Calculated properties

crystal  space group  functional  remark  calculated band-gap energy [eV]  experiment
Mn3Pt  I4/mmm, No. 139  r2SCAN meta-GGA  -  0.00  Mn3Pt (cubic L1_2, Pm-3m): band gap 0 eV (metallic, no gap)
Cs2O  Pbcn, No. 60  r²SCAN+rVV10  -  1.73  Cs2O (R-3m): band gap 2.0 eV
YNiP  P-6m2, No. 187  r2SCAN meta-GGA  -  0.00  -
pyrite-type MgTe2  Pa-3, No. 205  r²SCAN+rVV10  -  1.34  -
K2PdF4  C2/m, No. 12  HSE06 hybrid DFT  -  4.27  -
Tl3NbO4  Imm2  HSE06 hybrid DFT  -  3.35  -
PrZn2  Imma, No. 74  r2SCAN meta-GGA  4f levels left out  0.00  -
Cu3P  P63/mmc, No. 194  HSE06 hybrid DFT  -  0.00  -
LaLuN2  R-3m, No. 166  HSE06 hybrid DFT  -  0.84  -
Cu2Ga2Te3Se  C2, No. 5  HSE06 hybrid DFT  -  1.28  -
HfSiTe4  C2/m, No. 12  HSE06 hybrid DFT  -  0.79  -
Li2PbSnS4  I-42m, No. 121  r²SCAN+rVV10  -  2.51  -